Simulation summary

1. orthorhombic arsenic pentasulfide (space group Fdd2): DFT (r2SCAN) calculated band gap E_g 2.4 eV [experiment: As2S5 (amorphous): optical gap = 2.2 eV (optical absorption edge)]
2. Tl2SnCl6 (space group Fm-3m): hybrid DFT (HSE06) calculated band gap E_g 3.5 eV
3. orthorhombic O4 Ti2 V1 (space group Fdd2): hybrid DFT (HSE06) calculated band gap E_g 1.4 eV
4. Sr2ZnMoO6 (space group I4/m): hybrid DFT (HSE06) calculated band gap E_g 3.6 eV [experiment: band gap = 2.7 eV (powder, diffuse reflectance)]
5. Ru2Ge3 (space group P-4c2): hybrid DFT (HSE06) calculated band gap E_g 0.8 eV [experiment: band gap = 0.34 eV (tetragonal (high-temperature), high-temperature phase, from resistivity, resistivity vs temperature)]
6. tetragonal O2 Rb6 Te1 (space group P4/mmm): hybrid DFT (HSE06) calculated band gap E_g 0.9 eV
7. smithsonite (zinc carbonate): hybrid DFT (HSE06) calculated band gap E_g 5.9 eV
8. CaAs2 (space group Pna21): hybrid DFT (HSE06) calculated band gap E_g 1.5 eV
9. monoclinic potassium hexafluoroyttrate (space group P2_1/c): DFT (r2SCAN) calculated band gap E_g 7.4 eV
10. rhombohedral ZnMn3O7·3H2O (space group R-3): r²SCAN+U+rVV10 calculated band gap E_g 2.3 eV
11. cubic Gd3 O6 Sc1 (space group Ia-3): hybrid DFT (HSE06) calculated band gap E_g 4.9 eV
12. trigonal Ni3 Ti2 Zn1 (space group P-3m1): DFT (PBEsol) calculated band gap E_g 0.0 eV